| Crystal | Space group | measured | Functional | Result |
|---|---|---|---|---|
| K3CuO2F2 | Immm | - | HSE06 | theoretical least direct gap 3.36 eV |
| CuSiAsS | R3m | - | r2SCANh | theoretical least direct gap 1.24 eV; theoretical band gap with spin-orbit coupling 0.95 eV; density 4.34 g/cm³; energy above competing phases -29 meV/atom |
| Mg3GeTe4 | R-3m, rhombohedral | - | HSE06 | theoretical least direct gap 1.73 eV |
| InCdHgAgS4 | I-4, tetragonal | - | HSE06 | theoretical least direct gap 1.30 eV |
| ZnCdBaSb2 | Pnma, orthorhombic | - | HSE06+D3 | theoretical least direct gap 0.56 eV; density 6.61 g/cm³; energy above competing phases 16 meV/atom |
| Ga2HgSi6Se2 | R-3m, rhombohedral | - | HSEsol | theoretical least direct gap 1.54 eV; density 4.34 g/cm³; energy above competing phases 31 meV/atom |
| barium metaniobate | P4/mmm, tetragonal | BaNb2O6 (C2221): band gap = 3.77 eV (powder, diffuse reflectance) | r2SCAN | theoretical least direct gap 2.36 eV |
| SiB4O8 | C2, monoclinic | - | r2SCAN | theoretical least direct gap 8.19 eV |
| Al2CaGeO6 | P2_1/c, monoclinic | - | HSE06 | theoretical least direct gap 5.61 eV |
| ThBiLa3O4Te | P4/nmm, tetragonal | - | HSE06 | theoretical least direct gap 0.88 eV; density 7.88 g/cm³; energy above competing phases 61 meV/atom |
| NbAlNa2O5 | Cc, monoclinic | - | HSE06 | theoretical least direct gap 4.28 eV |
| AlZnSbTe | P3m1, trigonal | - | HSE06 | theoretical least direct gap 1.88 eV |